First-principles data

Compound & Space group & experiment & Theory & Result \\
\hline
TaMnRh$_6$ & P4/mmm & - & MACE-MPA-0 (machine-learned potential) & Voigt–Reuss–Hill shear modulus 127.7 GPa; E$_{VRH}$ 325.4 GPa; c$_{11}$ 427.4 GPa; c$_{12}$ 110.8 GPa; c$_{13}$ 179.9 GPa; c$_{33}$ 369.7 GPa \\
manganese phosphorus trisulfide & C2/m & a = 6.077, b = 10.55, c = 6.805 Å (monoclinic layered, powder XRD, on the paper's own axes) & r²SCAN+rVV10 & cell parameter a 6.024 Å; b 10.44 Å; c lattice constant 6.767 Å; ρ 2.972 g/cc; avg. NN distance r$_{NN}$ 2.139 Å; cell angle beta (conventional cell) 107.0 ° \\